DFT results

SmPt2Cu3 in P6/mmm, (30-31) surface by r²SCAN => work function 3.98 eV
Cu3SbSe4 in I-42m by r2SCAN+rVV10 => Debye mean of the sound speeds 2.22 km/s, highest sound speed in any direction 4.37 km/s, lowest sound speed in any direction 1.57 km/s, acoustic impedance of a polycrystal 24.2 MRayl, least lattice thermal conductivity at 300 K by Cahill's model 0.54 W/(m K); vs experimental value: mean speed of sound 2.256 km/s (polycrystal, 96.6% dense, 295 K, from measured longitudinal and transverse sound velocities)
ordered CdTe0.2Se0.8 in #156, temperature: 300, doping: 20 by scattering in proportion to the density of states in r2SCAN => Seebeck coefficient with 10²⁰ holes per cm³ at 300 K, with scattering in proportion to the density of states 58 μV/K
low-temperature germanium disulfide in #43, interstitial H atom (H_{i}) by the study of a defect (r2SCAN, against HSE06's band edges) => defect's formation energy in mid-gap, under the growth that favours it 1.24 eV
K2PbBe2F8 in R-3m, (0001) surface by HSE06, as a correction to r2SCAN+rVV10 (remark: the crystal distorts in a learned potential) => ionisation energy by HSE06 6.75 eV, electron affinity by HSE06 -0.36 eV
PdLa2Ge in #11 by r²SCAN => mean energy of a set of vacancies 1.62 eV
Nb4N5 in #87, compare: elements by GGA-PBEsol => band gap in PBEsol 0.00 eV
PtVO4 in I41md by HSE06 (on a learned potential's structures, which DFT didn't relax again where its forces were small, with any size correction from that potential's own relaxations, and in HSE06's lattice) => migration barrier for interstitial Cu along the easiest path, by HSE06 0.25 eV
SbSe2 in #12, orbitals: Sb Se by r2SCAN+D3 => exfoliation energy 22.7 meV/Å², share of Sb s at the top of a free layer's filled states 8 %, share of Sb p at the top of a free layer's filled states 4 %, share of Se s at the top of a free layer's filled states 0.00 %, share of Se p at the top of a free layer's filled states 87 %, share of Sb s at the bottom of a free layer's empty states 3 %
Zr2PS2 in #166, neutral S vacancy (V_{S}), S-rich by r2SCAN+rVV10 => formation energy 3.41 eV
AgAsF7 in #62, (010) facet by r2SCAN+rVV10 (remark: perhaps lowered by a distortion) => surface energy 0.19 J/m2
SbO2 in Pnna by r²SCAN => net magnetic moment 0.00 μB/atom
VTi4Ge3 in #140, (101) facet by r²SCAN => surface energy 1.88 J/m2
HfVO4 in P2/c, face: (0 1 1) by r2SCAN+U => overpotential of oxygen evolution 1.53 V, free energy of the step from OH to O 0.19 eV, free energy of adsorbed OH -0.36 eV
Cu2ZnSiS4 in Pc, (010) surface, atoms: as cut by r2SCAN+rVV10 => semilocal ionisation energy 4.77 eV, semilocal electron affinity 2.61 eV
bixbyite In2O3 in Ia-3, interstitial O by the study of a defect in DD-RSH-CAM (with r2SCAN's lattice and size correction) => defect's donor level by DD-RSH-CAM, below the conduction-band bottom 1.82 eV, defect's acceptor level by DD-RSH-CAM, above the valence-band top 3.38 eV, defect's deepest level by DD-RSH-CAM, from the nearer band edge 1.82 eV
ScVO3 in Ibca by r2SCAN+U => bulk modulus 195 GPa
layered lithium niobite by HSE => calculated least direct gap 2.41 eV, calculated band gap with spin-orbit coupling 2.35 eV
MgBa4Si2N6 in #70 by HSE => calculated band gap 2.59 eV
PbIn6Ni3 in #59, (011) facet, no spin by r²SCAN => work function 4.07 eV
Sn3InNb12 in #47, (114) facet by r²SCAN => surface energy 1.95 J/m2
In7LiSi4F24 in #215 by PBE0 => formation energy -2.69 eV/atom
PtHg7Tl16Te16 in #1 by r2SCAN+rVV10 => shear modulus 8 GPa, Young's modulus 22 GPa
GaPtSe in #29 by r²SCAN => bulk modulus 120 GPa